Task: estimate the MACE-MPA-0+D3(BJ) (machine-learned potential) result for YIn2ScN4 (space group P3m1, trigonal).
Answer: volume 15.7 A^3/atom

Task: estimate the r2SCAN result for Co2La2O3Se2 (space group I4/mmm, tetragonal) (no spin) (remark: doubtful: it includes the strain energy of another functional's geometry).
Answer: ΔE vs. the FM-initialized calculation 629.3 meV per Co atom

Q: What does PBE give for RuLiN (space group P6_3mc, hexagonal) (+2.4% biaxial strain in the (0001) plane)?
A: The volume is 13.1 A^3/atom.

Q: What does PBE give for VNCl (space group Cmmm, orthorhombic) (at 6 GPa)?
A: The a-axis length is 6.274 Å, the cell length b is 8.557 Å, the c lattice constant is 2.955 Å, the D_calc is 4.203 g/cm3 and the nearest-neighbor distance averaged over all atoms is 2.042 Å.

Task: estimate the LDA (VWN) result for Cu2CoAl (space group P3m1) (on the lattice of Ir2CoAl) (remark: doubtful).
Answer: net magnetization 0.28 Bohr magnetons per atom

Q: What does rVV10 give for PtS2 (space group P6_3/mmc, hexagonal)?
A: The volume is 19.2 A^3/atom.
In experiments on PtS2 (P-3m1), the volume is 18.26 Å³/atom (diffraction).

Q: What does RPBE give for Au2CaSi2 (space group I4/mmm, tetragonal) (remark: doubtful: it includes the strain energy of another functional's geometry)?
A: The heat of formation is -0.45 eV/atom.

Task: estimate the PBEsol result for Mg3SSe2 (space group Imm2, orthorhombic) (remark: without LO-TO splitting).
Answer: ω_max(Γ) 330 cm-1